DFT results

1. As3 Ga2 In4 N3 (P3m1), biaxial ε_∥ = +1.5%, (0001) plane: r²SCAN strain along the (0001) plane normal -0.937 %
2. Ag1 Cd1 In1 Se3 (Cm), Cm ordered phase, 57% dissimilar pairs: PBEsol calculated band gap 0.00 eV
3. Mg2 Se2 Sn3 Te3 (Immm): r²SCAN calculated minimum direct band gap 0.598 eV
4. K3 O4 Sb1 (P-43n): LDA (remark: doubtful: it includes the strain energy of another functional's geometry) heat of formation -1.76 eV/atom
5. PtPdGeSi (Pm), +1% uniaxial strain along [001]: SevenNet-l3i5 (machine-learned potential) volume per atom 16.1 Å³ per atom
6. F6 Mo1 Na1 Rb1 (P312): WC largest single-site spin moment (m_max) 1.643 Bohr magnetons
7. NiCo2 (Fd-3m), on the lattice of RhCo2: PBEsol+SOC calculated band gap 0.00 eV
8. Ba2 Bi1 Nb1 O6 (C2/m): DD-RSH-CAM calculated minimum direct band gap 3.742 eV [experimental value: Ba2 Bi1 Nb1 O6 (double perovskite, R-3): smallest direct gap = 3.24 eV (film, UV-vis transmission and reflection)]
9. rhombohedral BiAlO₃ (R3c), +1.2% [11-20] uniaxial strain: r²SCAN strain energy 0.986 meV atom⁻¹, longitudinal stress in uniaxial tension (+) or compression (−) 2.641 GPa
10. Co5 Pd3 (Pmm2): MACE-MPA-0 (machine-learned potential) volume per atom 12.8 Å³ per atom
11. moganite (SiO2) (C2/c), +3% uniaxial strain along [100]: HSE06+BSE E_b^exc of the direct-exciton ground state 1.160 eV, n(589 nm) with excitonic effects 1.591 [experimental value: unstrained SiO2 (quartz, P3121): refractive index = 1.553 (at 589.3 nm, 293 K); unstrained SiO2 (α-quartz, P3121): exciton binding energy = 0.6 eV (single crystal, approximate, absorption edge minus first exciton peak)]
12. Ag12 In3 Ni1 (P4/mmm), under uniaxial strain of +2.4% in the [001] direction, other dimensions fixed: SOGGA11 DOS near E_F (about ±0.4 eV) 0.390 states/eV per atom
13. As4 Ga4 In3 Sb3 (R3m), at 6 GPa: r²SCAN volume per atom 25.5 Å³ per atom
14. Hg5 Mg1 Se1 Te5 (P3m1), -1.5% [1-100] uniaxial strain: r²SCAN strain energy 0.793 meV atom⁻¹, longitudinal stress in uniaxial tension (+) or compression (−) -0.533 GPa
15. Al3 Cu2 Ir1 (P4/mmm): SevenNet-l3i5 (machine-learned potential) heat of formation -0.51 eV/atom
16. Ba2 Bi1 Br1 (R-3m): HSE06 calculated band gap 1.46 eV